1. C1 Ge2 Pb2 (Cm, No. 8): GGA-PBE (remark: doubtful) D(E) averaged from about 0.2 eV below to about 0.2 eV above EF 0.251 states/eV per atom
2. B2 TaRu: r²SCAN D(E) averaged from about 0.2 eV below to about 0.2 eV above EF 1.523 states/eV per atom, mean Fermi velocity ⟨vF⟩ 3.454 10⁵ m/s
3. BAlAsSb (R3m), at 4 GPa: rSCAN D(E) averaged from about 0.2 eV below to about 0.2 eV above EF 0.287 states/eV per atom
4. Fe1 Ni1 (P3m1, No. 156): GGA-PBE D(E) averaged from about 0.2 eV below to about 0.2 eV above EF 0.934 states/eV per atom, spin polarization ratio near the Fermi energy -60.88 %, highest spin moment of any atom 2.545 μB, direction-averaged ωp 5.502 eV, ωp (basal plane) 5.845 eV, ħω_p,c 4.742 eV; vs experiment: Fe1 Ni1 (alloy, Fm-3m): ordered moment 2.6 μB (for Fe, neutron diffuse scattering)
5. Cu1 Ga1 O1 Se1 (P3m1, No. 156), same cell size and shape as CuGaOTe: SCAN D(E) averaged from about 0.2 eV below to about 0.2 eV above EF 0.425 states/eV per atom
6. C2 Ta1 W1 (P4/mmm, No. 123), -1.2% (001) biaxial strain: r²SCAN D(E) averaged from about 0.2 eV below to about 0.2 eV above EF 0.390 states/eV per atom, mean Fermi velocity ⟨vF⟩ 8.413 10⁵ m/s, ⟨σ∥⟩ (tension positive) -10.96 GPa
7. YCrGe3 (P63/mmc), spins ferromagnetic: GGA-PBEsol D(E) averaged from about 0.2 eV below to about 0.2 eV above EF 0.360 states/eV per atom, spin polarization ratio near the Fermi energy -46.45 %, highest spin moment of any atom 1.394 μB
8. Ba2FeNbO6 (P4/mmm): r²SCAN D(E) averaged from about 0.2 eV below to about 0.2 eV above EF 0.135 states/eV per atom, spin polarization ratio near the Fermi energy -49.23 %, highest spin moment of any atom 3.935 μB
9. Hf1 Nb1 Se4, 2D form: GGA-PBEsol D(E) averaged from about 0.2 eV below to about 0.2 eV above EF 0.417 states/eV per atom
10. Nb1 Si2 Ti1 (Pmmm, No. 47), -3% axial strain in the [010] direction: LDA D(E) averaged from about 0.2 eV below to about 0.2 eV above EF 0.589 states/eV per atom, mean Fermi velocity ⟨vF⟩ 4.576 10⁵ m/s, E_strain 6.891 meV/atom, tension-positive uniaxial stress -5.081 GPa
11. Hg1 Pb1 Se1 Te1 (R3m, No. 160): GGA-PBEsol D(E) averaged from about 0.2 eV below to about 0.2 eV above EF 0.287 states/eV per atom, mean Fermi velocity ⟨vF⟩ 5.918 10⁵ m/s
12. Co1 Ni2 Pd2 (R3m, No. 160): AM05 D(E) averaged from about 0.2 eV below to about 0.2 eV above EF 1.361 states/eV per atom, spin polarization ratio near the Fermi energy -72.12 %, highest spin moment of any atom 1.823 μB
13. alpha-Al, +1% axial strain in the [111] direction: revPBE D(E) averaged from about 0.2 eV below to about 0.2 eV above EF 0.387 states/eV per atom, mean Fermi velocity ⟨vF⟩ 15.18 10⁵ m/s
14. Co1 Ni2 Pt1 (P2/m, No. 10): GGA-PBE D(E) averaged from about 0.2 eV below to about 0.2 eV above EF 1.346 states/eV per atom, mean Fermi velocity ⟨vF⟩ 2.498 10⁵ m/s, spin polarization ratio near the Fermi energy -72.03 %, highest spin moment of any atom 1.780 μB, direction-averaged ωp 5.754 eV, ρ0λ averaged over transport directions 6.326 10⁻¹⁶ Ω m²
15. Cu1 In1 Ni1 Sn1 (F-43m, No. 216): GGA-PBE D(E) averaged from about 0.2 eV below to about 0.2 eV above EF 0.527 states/eV per atom, mean Fermi velocity ⟨vF⟩ 6.874 10⁵ m/s
16. Zr6NiTe2 (P-62m), +3.6% biaxial strain in the (0001) plane, other dimensions held: LAK D(E) averaged from about 0.2 eV below to about 0.2 eV above EF 0.583 states/eV per atom